γ-copper pyrovanadate / r²SCAN+U / incompressibility 82 GPa; vs measured: bulk modulus = 67 GPa (give or take 8, at room temperature, by x-ray diffraction under pressure, on a single crystal)
ReMo₆Nb₁₁O₄₈ [P1, No. 1] / HSE06 / volume per atom 13.9 A^3/atom
wolframite-type nickel molybdate, (010) surface plane / r2SCAN / surface energy σ 0.73 J m⁻²
CrIn₂₈Mg₃N₃₂ [P1, No. 1] / r2SCAN / formation energy -0.16 eV atom⁻¹
Mo₂Ti₆N₉ [Immm, No. 71] / r2SCAN / volume per atom 10.0 A^3/atom
TaMgBiCaO₆ [P2₁, No. 4] / r2SCAN / crystallographic density D_x 7.49 g cm⁻³ / decomposition energy ΔE_d (compound minus competing phases) 15 meV atom⁻¹ / cohesive energy (E_coh) 5.85 eV atom⁻¹
ZnZrSn5O13 [C2/m], (100) surface / r2SCAN / surface energy σ 1.15 J m⁻²
La7BiNi8O16(O2)8 [P1] / r²SCAN+U / crystallographic density D_x 5.83 g cm⁻³ / decomposition energy ΔE_d (compound minus competing phases) 182 meV atom⁻¹